{"formula": "Pd8Cu", "sg": "I4/mmm", "case": "(110) surface, 17.3 Å film", "xc": "r2SCAN+SOC", "density of states within about 0.2 eV of the Fermi level [states/eV per atom]": 1.498}
{"formula": "orthorhombic K3 Nb1 O9 Ta2", "sg": "#65", "case": "Ti_Nb defect, 1 in 4", "xc": "r²SCAN", "remark": "doubtful: the moment doesn't fit the electron count, so bands are partly filled on this k-mesh", "computed widest gap near the Fermi level [eV]": 2.362, "computed gap between filled and empty levels [eV]": 0.000}
{"formula": "monoclinic ordered In0.625Al0.375Sb", "sg": "#8", "case": "V_In^{×} defect (site 1 of 5), 48-atom cell", "xc": "B3LYP", "remark": "doubtful: the run may have ended in a false, metastable or unconverged electronic or spin state", "computed gap between filled and empty levels [eV]": 0.000, "net spin moment of the cell [μB]": 0.000, "largest spin moment on one atom [μB]": 0.100}
{"formula": "(10-11)-oriented trigonal Bi1 Na3 surface", "sg": "#165", "case": "10.3 Å film", "xc": "r2SCAN+D4", "computed smallest direct gap [eV]": 0.292, "lab value": "Bi1 Na3 (6-layer polytype, P63/mmc): band gap 0.07 eV (film, 3 layers, 4.5 K, scanning tunnelling spectroscopy)"}